Simulation summary

UNi2Al3 (P6/mmm, no. 191); r²SCAN; magnitude of C_Q(Al) 5.77 MHz; highest Al NQR frequency 1.72 MHz
3R-CuAlO2; r²SCAN; electron effective mass m_n* (density of states) 0.87 mₑ; effective density of states in the conduction band at 300 K 2e+19 per cm³; energy distance from the lowest conduction band to the next 4.42 eV; hole effective mass m_h* 2.4 mₑ; density of states effective mass of holes 18 mₑ; VB effective density of states at 300 K 1.8e+21 per cm³ [measured: hole mass 0.6 m_e (delafossite 3R, single crystal, in the basal plane, 300 K, ARPES)]
AgPt2O6 (P-31m, no. 162); r²SCAN; magnetic moment per atom 0.00 μ_B/atom
CoNi2 (Cmcm); r²SCAN; μ_0M_s 1.23 T; degree of spin polarisation at the Fermi energy -69 %
C12H12AgN5O5S (P-1, no. 2); r2SCAN+rVV10; Ag 4d PDOS per atom integrated over occupied states 9.8; Ag 4d-band center vs. VBM (occupied states) -1.99 eV; C 2p PDOS per atom integrated over occupied states 2.6; C 2p-band center vs. VBM (occupied states) -5.69 eV; O 2p PDOS per atom integrated over occupied states 4.7; O 2p-band center vs. VBM (occupied states) -4.11 eV
Cm2H4Te (R-3m); r²SCAN; volume 14.7 Å3/atom
Al3AsSe3 (Cm, no. 8); r2SCAN+rVV10; compression modulus 47 GPa
KF2 (C2, no. 5); r²SCAN; calculated energy band gap 2.39 eV
VWP2 (Pmc21, no. 26); r²SCAN; ρλ along the worst axis 36.9 ×10⁻¹⁶ Ω m²
Fe3Mo5N8 (C2/m, no. 12); r²SCAN; volume 9.8 Å3/atom
BaIn6Bi4 (P-6m2, no. 187); r2SCAN+rVV10; formation enthalpy -0.15 eV atom⁻¹
Cs2RbNpBr6 (P21/c, no. 14); r2SCAN+U; Np local moment 3.78 Bohr magnetons
LaPtZn (Pnma, no. 62); r²SCAN; ⟨q_Bader⟩(La) 1.49 e; ⟨q_Bader⟩(Pt) -1.56 e; ⟨q_Bader⟩(Zn) 0.06 e
BaFeN3 (Cmcm, no. 63); r2SCAN shifted to the HSE06 gap; calculated absorption threshold measured from the band-gap energy 0.11 eV; direct absorption edge (α = 10 μm⁻¹) 2.21 eV; direct absorption coefficient at 589 nm 6.8 per μm; theoretical maximum power conversion efficiency of a 0.5 μm thick solar cell from direct absorption 25.8 %
perovskite NaZnF3; r²SCAN; distance between the nearest zinc and fluorine atoms 2.03 Å; distance between the nearest sodium and fluorine atoms 2.27 Å
Zr3AgC (Cmcm); r²SCAN; elastic stiffness C44 58.4 GPa; elastic stiffness C55 74.1 GPa; elastic stiffness C66 35.5 GPa
Co2VTe6 (C2/m, no. 12); r2SCAN+rVV10; g(E_F) 0.37 per eV per atom
KLiPdF6 (P312, no. 149); r²SCAN; ⟨q_Bader⟩(K) 0.93 e; ⟨q_Bader⟩(Li) 0.92 e; ⟨q_Bader⟩(Pd) 1.89 e; ⟨q_Bader⟩(F) -0.62 e
UZr2Se6 (P-31m, no. 162); r2SCAN+rVV10; volume 27.3 Å3/atom
Cs2Sr2BiAs (P4mm, no. 99); r2SCAN+rVV10; average Bader volume of Cs 45.8 Å³; average Bader volume of Sr 23.2 Å³; average Bader volume of Bi 68.8 Å³; average Bader volume of As 58.9 Å³
Sc4RhAl3 (P4/mmm, no. 123); r²SCAN; C_abs/V of a small sphere in water (400–700 nm) 15 μm²/μm³; C_abs/V of a small sphere in water (700–1350 nm) 3.7 μm²/μm³
Ti6IrGe2 (P-62m); r²SCAN; distance between the nearest titanium and iridium atoms 2.51 Å; distance between the nearest titanium and germanium atoms 2.69 Å
CrTiVO6 (P42nm, no. 102); r2SCAN+U; width of the fully spin-polarized energy window below the VBM 0.63 eV; opposite-spin conduction band edge above the CBM 0.36 eV
MgPd5Ga2 (I4/mmm, no. 139); r²SCAN; ρλ along the worst axis 36.9 ×10⁻¹⁶ Ω m²